First-principles data

- Pd in #225: PBE (remark: doubtful: the average over energy may be far from the value at the Fermi level itself, and can even change the other way) density of states within about 0.4 eV of the Fermi level 1.679 states/eV per atom
- BiGe₂SbS₅, sheet, biaxially strained in plane by +0.75%: PET-OMat-S (machine-learned potential) energy relative to the unstrained cell 0.778 meV/atom, mean in-plane stress, positive in tension 1.106 N/m
- TaNbO₅ in #107, at 8 gigapascals: WC mean electron effective mass 0.36 m_e
- LaSe in #225, using the LaTe cell parameters: PBE bulk modulus 26 GPa; vs experimental value: unstrained LaSe (Fm-3m): bulk modulus = 74 GPa
- MgCo2O3 in P3m1: RPBE (remark: not the ground state) largest spin moment on one atom 2.460 μB
- MgCr2O4 in Fd-3m, on the lattice of MgTi2O4: CHGNet 0.3.0 (machine-learned potential) shear modulus (Hill average) 45.07 GPa, Young's modulus (Hill average) 121.2 GPa, elastic constant C11 176.4 GPa, elastic constant C12 106.7 GPa, elastic constant C44 53.55 GPa, Poisson's ratio (Hill average) 0.344
- Na₂CaSnO₄ in #12, biaxial ε∥ = -1.6%, (010) plane: PET-OMAD-S (machine-learned potential) energy relative to the unstrained cell 3.518 meV/atom, mean in-plane stress, positive in tension -2.846 GPa
- TiS₂ in #205: PBEsol volume 17.4 Å³/atom; vs experimental value: TiS2 (C2/m): volume = 39.12 Å³/atom (diffraction)
- InSbSeTe2 in Imm2, -1.2% biaxial strain in the (001) plane: PBEsol density of states within about 0.2 eV of the Fermi level 0.420 states/eV per atom, energy relative to the unstrained cell 2.386 meV/atom, mean in-plane stress, positive in tension -1.126 GPa
- Cs₂RbTaS₈ in #121: PBE (remark: doubtful: it includes the strain energy of another functional's geometry) formation energy -0.79 eV/atom
- Sr2CdAlBi4 in I-4m2, on the lattice of Sr2CdInBi4: PBE mean distance to the nearest neighbour 3.274 Å, mean distance from the Al site to its 12 nearest neighbours 3.419 Å
- KNbO3 in Amm2, -2% uniaxial strain along [100]: LDA energy relative to the unstrained cell 5.834 meV/atom, uniaxial stress, positive in tension -7.261 GPa